Task: estimate the DFT (PBEsol) result for Pb2Si (No. 44) (at 4 GPa).
Answer: unit-cell parameter a 4.347 Å, unit-cell edge length b 13.23 Å, lattice constant c 6.346 Å, density 8.054 g/cm^3, average nearest-neighbor distance 2.655 Å and Pb-site bond length averaged over the 4 nearest neighbours 2.757 Å

When Ta3AlC2 (P63/mmc) is measured, a = 3.09, c = 19.135 Å (293 K, diffraction) and the density is 12.2 g/cm³ (theoretical density from lattice parameters).
Task: estimate the DFT-LDA result for Ta3AlC2 MAX phase.
Answer: unit-cell parameter a 3.064 Å, lattice constant c 19.01 Å, density 12.76 g/cm^3, average nearest-neighbor distance 2.280 Å, distance from tantalum to the closest atom in its first coordination shell 2.165 Å and maximum distance from Ta to its first-shell neighbors 2.197 Å

Task: estimate the DFT (PBEsol) result for Fe3PtNi (No. 99) (+0.8% uniaxial strain along [001]).
Answer: unit-cell parameter a 2.648 Å, lattice constant c 17.18 Å, density 11.62 g/cm^3, average nearest-neighbor distance 2.501 Å, distance from platinum to the closest atom in its first coordination shell 2.646 Å and maximum distance from Pt to its first-shell neighbors 2.666 Å

Measurements on unstrained SnTe (cubic, Fm-3m) find a density of 6.5 g/cm³ (298 K).
Task: estimate the rev-vdW-DF2 result for SnTe (No. 63) (-1.5% uniaxial strain along [100]).
Answer: unit-cell parameter a 4.442 Å, unit-cell edge length b 12.39 Å, lattice constant c 4.610 Å, density 6.448 g/cm^3, average nearest-neighbor distance 2.948 Å and distance from tellurium to the closest atom in its first coordination shell 2.948 Å

Q: What does DFT (PBEsol) give for CaMgOS (No. 160) (at 7.5 GPa)?
A: The unit-cell parameter a is 3.429 Å, the lattice constant c is 16.93 Å, the density is 3.248 g/cm^3, the average nearest-neighbor distance is 2.348 Å, the distance from magnesium to the closest atom in its first coordination shell is 2.303 Å and the maximum distance from Mg to its first-shell neighbors is 2.443 Å.

Task: estimate the DFT (PBEsol) result for RuCo6Ni (No. 6).
Answer: unit-cell parameter a 4.314 Å, unit-cell edge length b 2.480 Å, lattice constant c 8.208 Å, density 9.857 g/cm^3, average nearest-neighbor distance 2.443 Å and β angle of the conventional unit cell 99.98 degrees

Q: What does DFT (PBEsol) give for ordered Hf0.75Zr0.25O2 (No. 121) (-2% uniaxial strain along [001])?
A: The unit-cell parameter a is 5.047 Å, the lattice constant c is 10.08 Å, the density is 9.761 g/cm^3, the average nearest-neighbor distance is 2.068 Å, the distance from oxygen to the closest atom in its first coordination shell is 2.064 Å and the maximum distance from O to its first-shell neighbors is 2.569 Å.

Q: What does DFT (PBEsol) give for Co2Pt3PdSi3 (Amm2) (+0.75% uniaxial strain along [100])?
A: The unit-cell parameter a is 3.508 Å, the unit-cell edge length b is 11.03 Å, the lattice constant c is 6.251 Å, the density is 12.27 g/cm^3, the average nearest-neighbor distance is 2.374 Å and the distance from palladium to the closest atom in its first coordination shell is 2.353 Å.

Q: What does PBE+U give for FeReO4 (C2/m)?
A: The unit-cell parameter a is 9.495 Å, the unit-cell edge length b is 5.815 Å, the lattice constant c is 4.773 Å and the β angle of the conventional unit cell is 93.00 degrees.

Task: estimate the DFT (PBEsol) result for NiAuIn2 (No. 10) (-1.5% biaxial strain in the (100) plane).
Answer: unit-cell parameter a 5.675 Å, unit-cell edge length b 4.412 Å, lattice constant c 9.163 Å, density 10.54 g/cm^3, average nearest-neighbor distance 2.639 Å and distance from indium to the closest atom in its first coordination shell 2.613 Å

Task: estimate the DFT-LDA result for K2Li8TaNbO10 (No. 1).
Answer: unit-cell parameter a 5.697 Å, unit-cell edge length b 5.791 Å, lattice constant c 8.010 Å, density 4.168 g/cm^3, average nearest-neighbor distance 1.953 Å and distance from tantalum to the closest atom in its first coordination shell 1.876 Å

Task: estimate the DFT (PBE) result for Zn3SSeTe (No. 156) (+1.5% biaxial strain in the (11-20) plane).
Answer: unit-cell parameter a 4.122 Å, lattice constant c 20.39 Å, density 4.876 g/cm^3, average nearest-neighbor distance 2.482 Å, distance from selenium to the closest atom in its first coordination shell 2.494 Å and maximum distance from Se to its first-shell neighbors 2.522 Å